First-principles data

Crystal & Symmetry & Case & experiment & Theory & Remark & Result \\
\hline
Au$_3$Ni/Os(0001) under +0.5% strain at 400 °C & - & - & - & RPBE harmonic vibrations & - & M-CO stretch of atop CO 442 cm⁻¹; C-O stretch of atop CO 2037 cm⁻¹ \\
BaTm2NiO5 & P4/mbm & - & BaTm2NiO5 (Immm): volume = 13.41 Å³/atom (diffraction) & r2SCAN & - & volume 13 Å³/atom \\
TlBi & Pm-3m & - & - & HSE06 & - & density 11.35 g/cm³ \\
SnSe with 10^17.5 sodium dopant atoms per cubic centimetre, synthesized at 700 °C with the anion share set to 1 & - & - & - & VASP (PBEsol with hybrid band edges) & - & log10 of the holes per cm³ 19.75; acceptor level 0.00163 eV; log10 of the compensating charge per cm³ 15.94; log10 of the solubility per cm³ 20.44; supersaturation -0.752 eV \\
tetragonal Mo5Si3 & I4/mcm & - & formation enthalpy = -74 kcal/mol (298 K) & r²SCAN+rVV10 & - & formation energy -0.4 eV/atom \\
BaSnI4 & C2/m & - & - & HSE06 & - & calculated band gap 2.9 eV \\
defect chalcopyrite cadmium gallium selenide & - & - & density = 5.326 g/cm³ (X-ray diffraction) & r²SCAN+rVV10 & - & density 5.28 g/cm³; energy above competing phases -18 meV/atom; cohesive energy 3.33 eV/atom \\
Ac-Ir-Al compound AcIr$_2$Al$_3$ & P6/mmm & - & - & PBE & - & net magnetic moment 0.0 μB/atom \\
Ti$_2$GaC MAX phase & - & - & - & PBEsol & - & volume 13 Å³/atom \\
MoSe$_2$ with 10^17.6 niobium dopant atoms per cubic centimetre, synthesized at 1100 °C with the anion share set to 0.85 & - & - & - & VASP (PBEsol) & - & log10 of the holes per cm³ 17.42; acceptor level 0.0840 eV; log10 of the solubility per cm³ 21.09; supersaturation -1.48 eV \\
As1 Ca3 Sb1 & Pnma & - & - & r2SCAN & - & formation energy -1.3 eV/atom \\
BaPt & P-6m2 & - & BaPt (P63/mmc): volume = 30.01 Å³/atom (293 K, diffraction) & PBE & - & volume 33 Å³/atom \\
barium samarium platinum oxide (BaSm$_2$PtO$_5$) & P4/mbm & - & - & HSE06 & 4f levels left out & calculated band gap 3.9 eV \\
Be3Sb2O6 & I-43m & - & - & r2SCAN & - & calculated band gap 3.8 eV \\
orthorhombic samarium aluminate & - & (010) slab & - & r2SCAN & - & surface energy 1.7 J/m2 \\
Pd on Rh(100), at 440 K and 0.1 ML/s & - & - & - & PBE hop and exchange barriers with kinetic Monte Carlo & - & atoms swapped into the seed 0.0 % \\